## Cd₆S₃Se₂Te (P31m, No. 157), uniaxially strained by -3% along [1-100]
PET-OMAD-S (machine-learned potential) results
ΔE vs. the undeformed cell: 3.583 meV/atom
uniaxial tensile stress (negative in compression): -1.370 GPa

## tantalum niobium carbide (TaNb₄C₅) (R-3m, No. 166)
PET-OMAD-S (machine-learned potential) results
ΔH_f: -0.64 eV per atom

## Al₄AsPSb₂ (Cm, No. 8)
DFT-PBEsol results
shortest bond length from As to its first coordination sphere: 2.461 Å
maximum first-shell As–neighbour separation r_max: 2.545 Å

## L12 Pt₃Zn (Pm-3m, No. 221), lattice parameters set to Pt₃Ag values
SCAN results
remark: doubtful
⟨v_F⟩: 4.570 10⁵ m/s

## lanthanum scandium tantalum sulfide (LaScTa₂S₈) (Cm, No. 8)
DFT-PBE results
a: 18.16 Å
unit cell dimension b: 4.835 Å
c lattice constant: 6.751 Å
density: 4.515 g/cm3
average nearest-neighbour interatomic distance: 2.416 Å
lattice angle β of the conventional cell: 95.42 °

## alpha-MgH2 (P42/mnm), at 8 GPa
DFT-r2SCAN results
electron effective mass m*: 0.56 m_0

## cubic GeTe (Fm-3m)
DFT-PBEsol results
a: 5.903 Å
density: 6.465 g/cm3
average nearest-neighbour interatomic distance: 2.952 Å
measured: a = 5.986 Å (diffraction), density 6.14 g/cm³ (halite)

## K3ZnH5 (I4/mcm), +1.5% biaxial strain in the (100) plane
HSE06@PBE results
calculated smallest valence-to-conduction band gap at the same k-point: 4.835 eV

## Sc2Ru3Co3C2 (P-4m2)
PET-OMat-S (machine-learned potential) results
remark: without LO-TO splitting
highest optical phonon frequency at Γ: 690 cm⁻¹

## GePt₄Si₃ (Pm, No. 6), (100) plane strained biaxially by -3.6%
DFT-r2SCAN results
a: 5.926 Å
unit cell dimension b: 3.493 Å
c lattice constant: 5.797 Å
density: 12.97 g/cm3
average nearest-neighbour interatomic distance: 2.415 Å
shortest bond length from Pt to its first coordination sphere: 2.395 Å

## AlBN₆Sc₄ (P3m1, No. 156)
DFT-PBEsol results
volume: 12.3 Å³ per atom

## cadmium zinc sulfide (Cd₂ZnS₃) (Imm2, No. 44)
DFT (LDA) results
calculated band gap E_g: 1.10 eV

## Sc-Mg compound ScMg₃ (Pm-3m, No. 221)
PET-OMat-S (machine-learned potential) results
volume: 23.0 Å³ per atom

## LiBiCl4, sheet
HSE06@PBE results
EA: 4.21 eV

## cubic calcium tin oxide
DFT-r2SCAN results
calculated band gap E_g: 2.60 eV
measured: CaSnO3 (Pnma): band gap 4.4 eV (powder, diffuse reflectance)

## AsCs₂PZr (Immm, No. 71)
DFT-PBE results
ΔH_f: -0.27 eV per atom